First-principles data

| compound | space group | system | experiment | theory | remark | result |
|---|---|---|---|---|---|---|
| tetragonal Hf3Ag2La2O10 | I4/mmm | cell parameters taken from La2Ag2Ti3O10 | - | LDA | - | theoretical lowest direct bandgap 2.776 eV |
| hexagonal PtMn3 | P6_3/mmc | +1.5% axial strain in the [1-100] direction | - | revPBE | doubtful: it includes the strain energy of another functional's geometry | strain energy -7.227 meV atom⁻¹ |
| monoclinic GaIn2ScN4 | Cm | under 2.5 GPa pressure | - | PBEsol | - | electron effective mass 0.15 m0 |
| monoclinic CO2 | C2/c | - | CO2 (Pa-3): volume 14.82 Å³/atom (150 K, diffraction) | PBE | - | average volume per atom 8.0 Å^3/atom |
| trigonal SnPb2ZnO5 | P3m1 | - | - | rev-vdW-DF2 | - | ρ_calc 7.805 g/cm3; average nearest-neighbor distance 2.157 Å; unit cell dimension a 3.350 Å; c-axis length 14.85 Å; average nearest-neighbor distance at the 3-coordinate Pb site 2.265 Å |
| orthorhombic ZnBe2F6 | C222 | - | - | HSE06@PBE | - | theoretical bandgap 8.40 eV |
| tetragonal Ti2HfPb3O9 | P4mm | - | - | PBE | - | average volume per atom 14.1 Å^3/atom |
| orthorhombic Ta2LiKO6 | Cmmm | - | - | PBEsol | doubtful | mh* (harmonic average over directions) 1.534 m0 |
| monoclinic Al4LuCaGe4 | P2/m | cell parameters taken from SrLuAl4Ge4 | - | PBE | - | average nearest-neighbor distance 2.656 Å; average nearest-neighbor distance at the 12-coordinate Ca site 3.292 Å |
| ZrFe6Ge6 | P6/mmm | - | - | PBE | - | theoretical Eg sampled on the k-grid (possibly larger than the full-zone gap, set to 0 when less than 0.1 eV) 0.00 eV |
| hexagonal Ni2Ge | P6_3/mmc | - | Ni2Ge (Pnma): formation enthalpy -26.3 kcal/mol (298 K) | r²SCAN | doubtful: it includes the strain energy of another functional's geometry | formation enthalpy -0.24 eV atom⁻¹ |
| monoclinic Li7AgO4 | Cm | cell parameters taken from NaLi7O4 | - | rev-vdW-DF2 | doubtful | mh* (harmonic average over directions) 3.405 m0 |
| tetragonal NiPd2MoGe2 | P-4m2 | - | - | PBEsol | - | average volume per atom 14.6 Å^3/atom |
| Li3Ag3Sn2 | Pmm2 | -4.5% biaxial strain in the (001) plane | - | SevenNet-0 (machine-learned potential) | - | average volume per atom 18.0 Å^3/atom |
| monoclinic SnCu2Ag | Pm | +1.2% axial strain in the [001] direction | - | PBE | doubtful | strain energy 0.152 meV atom⁻¹ |
| orthorhombic In2Ni3Pd3Sb2 | Pmm2 | - | - | LDA | - | electronic DOS in a window of about ±0.2 eV centered on the Fermi energy 0.510 states/eV per atom |
| HfNb3C2N2 | P-6m2 | on the lattice of TiNb3C2N2 | - | MACE-MPA-0 (machine-learned potential) | - | Hill-averaged shear modulus GH 158.6 GPa; Young's modulus E in the Hill approximation 419.8 GPa; stiffness matrix element C11 633.2 GPa; stiffness matrix element C12 300.8 GPa; stiffness matrix element C13 297.7 GPa; stiffness matrix element C33 521.8 GPa |
| rhombohedral SnPbTe2 | R-3m | - | - | MACE-MPA-0 (machine-learned potential) | - | average volume per atom 34.1 Å^3/atom |
| monoclinic Al5ZrC6 | C2/m | - | - | MACE-MPA-0 (machine-learned potential) | - | minimum optical phonon frequency ω_min at the Γ point (imaginary modes negative) 104.7 cm^-1 |
| orthorhombic TiPbO3 | Amm2 | - | TiPbO3 (P4mm): volume 12.67 Å³/atom (158 K, diffraction) | PBE | - | average volume per atom 13.1 Å^3/atom |
| ZnTe | - | - | band gap 2.26 eV | LDA | - | theoretical bandgap 1.27 eV |
| Cd2Bi2O7 | C2/m | - | - | PW91 | doubtful: it includes the strain energy of another functional's geometry | formation enthalpy -0.87 eV atom⁻¹ |
| Be2Mn | P63/mmc | -0.8% biaxial strain in the (0001) plane | - | TPSS | - | electronic DOS in a window of about ±0.4 eV centered on the Fermi energy 0.638 states/eV per atom |
| BiGa2N3 | Cm | - | - | PET-MAD-S 1.6 (machine-learned potential) | - | formation enthalpy 0.01 eV atom⁻¹ |